Calculated properties

triclinic TlInP2Se6 (P-1) was studied in optB86b-vdW, where its lattice constant a equals 6.492 Å, its lattice constant b equals 7.541 Å, its lattice constant c equals 12.208 Å, its cell angle α equals 100.20 degrees, its cell angle β equals 93.70 degrees and its cell angle γ equals 114.10 degrees.
monoclinic CoPS3 (C2/m) was studied in r²SCAN+D3 (remark: D3 may have made this false), where its lattice constant a equals 5.861 Å, its lattice constant b equals 10.194 Å, its lattice constant c equals 6.589 Å and its cell angle β equals 107.49 degrees. As measured, CoPS3 (C2/m) has a = 5.899, b = 10.214, c = 6.666 Å (298 K, synchrotron powder XRD, on the paper's own axes).
Within revTPSS, tetragonal Zr2Ga (I4/mcm) is found to have a lattice constant a of 6.657 Å and a lattice constant c of 5.394 Å. Experiment gives it a = 6.708, c = 5.437 Å (diffraction).
Within LAK, orthorhombic Cs2HgSe2 (Pbam) is found to have a lattice constant a of 8.373 Å, a lattice constant b of 10.507 Å and a lattice constant c of 4.822 Å. When it is measured, a = 8.185, b = 10.33, c = 4.711 Å (single crystal, 100 K, single-crystal X-ray diffraction, on the paper's own axes).
orthorhombic Ba2YInSe5 (Cmc21) was studied in B3LYP, where its lattice constant a equals 4.339 Å, its lattice constant b equals 19.446 Å and its lattice constant c equals 13.738 Å. Experimentally, it has a = 4.252, b = 18.74, c = 13.271 Å (153 K, diffraction, on the paper's own axes).
tetragonal LaOBr (P4/nmm) was studied in r²SCAN+D3, where its lattice constant a equals 4.144 Å and its lattice constant c equals 7.433 Å. In experiments on LaOBr (P4/nmm), a = 4.159, c = 7.392 Å.
monoclinic Ti3O5(OH)2 (C2/m) was studied in HSE06+D3, where its lattice constant a equals 15.713 Å, its lattice constant b equals 3.701 Å, its lattice constant c equals 9.350 Å and its cell angle β equals 98.47 degrees.
Within rev-vdW-DF2, rhombohedral LuCo3 (R-3m) is found to have a lattice constant a of 4.881 Å and a lattice constant c of 23.918 Å. When it is measured, a = 4.955, c = 24.101 Å (PuNi3 type, X-ray diffraction).
Within vdW-DF3-opt2, rhombohedral TlBiS2 (R-3m) is found to have a lattice constant a of 4.118 Å and a lattice constant c of 21.976 Å. Experimentally, it has a = 4.15 Å (rhombohedral, hexagonal axes).
sillenite Bi12GeO20 was studied in BLYP, where its lattice constant a equals 10.550 Å. When it is measured, a = 10.146 Å (body-centred cubic).
Within PBE+U, spinel ZnMn2O4 is found to have a lattice constant a of 5.789 Å and a lattice constant c of 9.458 Å. In the lab, it shows a = 8.092 Å (tetragonally distorted spinel, 298 K, face-centred pseudo-cubic cell).
Within PBE0, triclinic CuWO4 is found to have a lattice constant a of 4.787 Å, a lattice constant b of 4.874 Å, a lattice constant c of 5.937 Å, a cell angle α of 87.57 degrees, a cell angle β of 80.60 degrees and a cell angle γ of 86.32 degrees. When it is measured, a = 4.709, b = 5.845, c = 4.884 Å (triclinic cuproscheelite, powder x-ray diffraction, on the paper's own axes).
B2 IrAl was studied in LAK, where its lattice constant a equals 3.002 Å. When IrAl (Pm-3m) is measured, a = 2.988 Å (polycrystal, X-ray diffraction).
Within r2SCAN meta-GGA, chalcopyrite AgInSe2 is found to have a lattice constant a of 6.150 Å and a lattice constant c of 11.872 Å. Experiment gives it a = 6.091, c = 11.712 Å (chalcopyrite).
CsCl-type TmAu (Pm-3m) was studied in DFT (PBEsol), where its lattice constant a equals 3.495 Å. As measured, TmAu (Pm-3m) has a = 3.516 Å (CsCl type, 298 K).
Within AM05, orthorhombic Mo2BC (Cmcm) is found to have a lattice constant a of 3.071 Å, a lattice constant b of 17.310 Å and a lattice constant c of 3.047 Å.
Ti2CS (P63/mmc) was studied in r²SCAN+rVV10, where its lattice constant a equals 3.195 Å and its lattice constant c equals 11.199 Å. As measured, it has a = 3.204, c = 11.211 Å (hexagonal 211 MAX phase, ceramic).
hexagonal Pd2Si (P-62m) was studied in DFT (PBEsol), where its lattice constant a equals 6.453 Å and its lattice constant c equals 3.467 Å. Measurements on Pd2Si (P-62m) find a = 6.49, c = 3.45 Å (C22 type).
tetragonal SrMg3SiN4 (I41/a) was studied in HSE06 hybrid DFT, where its lattice constant a equals 11.492 Å and its lattice constant c equals 13.516 Å. Experimentally, SrMg3SiN4 (I41/a) has a = 11.495, c = 13.512 Å (293 K, diffraction).
β-BeI2 was studied in optB88-vdW, where its lattice constant a equals 12.211 Å and its lattice constant c equals 21.378 Å. When it is measured, a = 12.19, c = 21.325 Å (diffraction).
CrB-type ScSi (Cmcm) was studied in HSEsol, where its lattice constant a equals 3.957 Å, its lattice constant b equals 9.813 Å and its lattice constant c equals 3.629 Å. In experiments on ScSi (Cmcm), a = 3.988, b = 9.882, c = 3.659 Å (powder, experimental cell quoted from ICSD 42946, on the paper's own axes).
Within revTPSS, cubic CaB6 (Pm-3m) is found to have a lattice constant a of 4.131 Å. When CaB6 (Pm-3m) is measured, a = 4.15 Å (CaB6 type (D21)).
orthorhombic KFeO2 (Pbca) was studied in r²SCAN0, where its lattice constant a equals 5.575 Å, its lattice constant b equals 11.181 Å and its lattice constant c equals 15.851 Å. As measured, it has a = 5.577, b = 11.227, c = 15.89 Å (diffraction, on the paper's own axes).
Within r²SCAN+D4, C14 Laves phase NbFe2 (P63/mmc) is found to have a lattice constant a of 4.878 Å and a lattice constant c of 7.937 Å. In experiments on NbFe2 (P63/mmc), a = 4.82, c = 7.87 Å (MgZn2 type, inclusions in sintered Nd-Fe-B magnet).
alpha-FeP4 (P21/c) was studied in HSE06 hybrid DFT, where its lattice constant a equals 4.610 Å, its lattice constant b equals 13.580 Å, its lattice constant c equals 6.974 Å and its cell angle β equals 101.52 degrees.
Within PBE+D3, hexagonal Bi2Ge3O9 (P63/m) is found to have a lattice constant a of 7.009 Å and a lattice constant c of 10.005 Å. Experimentally, it has a = 7.006, c = 9.786 Å (diffraction).
Within HSE06 hybrid DFT, rhombohedral perovskite CsGeI3 is found to have a lattice constant a of 8.464 Å and a lattice constant c of 10.882 Å. In the lab, it shows a = 8.358, c = 10.61 Å (293 K, diffraction).
cubic Rb2S was studied in revPBE+D3, where its lattice constant a equals 7.759 Å. When it is measured, a = 7.65 Å (antifluorite).
rhombohedral Sb (R-3m) was studied in optB88-vdW, where its lattice constant a equals 4.386 Å and its lattice constant c equals 11.555 Å. In the lab, it shows a = 4.307, c = 11.273 Å (A7, 299 K).
Within optB88-vdW, cubic NaI (Fm-3m) is found to have a lattice constant a of 6.443 Å. When it is measured, a = 6.475 Å (rock salt).
alpha-quartz GeO2 (P3121) was studied in revTPSS, where its lattice constant a equals 5.047 Å and its lattice constant c equals 5.758 Å. In experiments on it, a = 4.987, c = 5.652 Å (alpha-quartz type, 300 K, diffraction).
Within optB86b-vdW, hexagonal Lu5Ge3 (P63/mcm) is found to have a lattice constant a of 8.228 Å and a lattice constant c of 6.147 Å. When it is measured, a = 8.24, c = 6.17 Å (hexagonal).